DFT results

Ti2NbN3 (I4/mmm) by WC → density of states within about 0.2 eV of the Fermi level 0.419 states/eV per atom
Ta2O5 (Cmmm), N substituting for O (site 3 of 3), 1 in 20 by r²SCAN → substitution energy 4.7 eV
Ge7Si5 (P3m1), substitutional antimony on the silicon site (site 4 of 5), 1 in 15 by DFT-LDA (remark: doubtful: it includes the strain energy of another functional's geometry) → substitution energy 0.8 eV
Sr-Pt-In compound SrPtIn2 (Cmcm) by WC → density of states within about 0.2 eV of the Fermi level 0.416 states/eV per atom
orthorhombic OsB2 (Pmmn), (100) surface, 8.7 Å film by GGA-PBEsol → theoretical band gap 0.0 eV [measured: bulk OsB2 (orthorhombic, Pmmn): band gap 0 eV (metallic, no gap)]
ordered Ge0.2Si0.8 (R-3m), substitutional boron on the silicon site (site 3 of 4), 1 in 32 by r²SCAN → substitution energy 1.0 eV
Ni-Ag-Al compound NiAgAl2 (R3m) by MACE-MPA-0 (machine-learned potential) → volume 15 Å³ per atom
NiO (Fm-3m) by GGA-PBE → density of states within about 0.4 eV of the Fermi level 0.575 states/eV per atom, spin polarisation near the Fermi level -12.14 %, largest spin moment on one atom 1.467 μB [measured: ordered moment 1.8 μB (for Ni, neutron diffraction)]